At the HSE12s level, ZnAs (zinc arsenide) (Pbca, #61) (-0.8% uniaxial strain along [010]) shows a calculated lowest direct bandgap of 1.531 eV.
According to DD-RSH-CAM+SOC, 2H-WSe2 (P63/mmc, #194) (+2.25% shear strain between [1-100] and [11-20]) has a calculated lowest direct bandgap of 1.782 eV. In the lab, unstrained WSe2 (P63/mmc) shows a smallest direct gap of 1.62 eV (300 K, piezoreflectance).
According to HSE06, BeZnSi2P4 (I-4, #82) has a calculated lowest direct bandgap of 1.993 eV and a directional harmonic mean hole mass ⟨1/mh*⟩⁻¹ of 0.309 mₑ.
According to M08-HX, SrTiF6 (strontium titanium fluoride) (Fm-3m, #225) has a calculated lowest direct bandgap of 11.23 eV.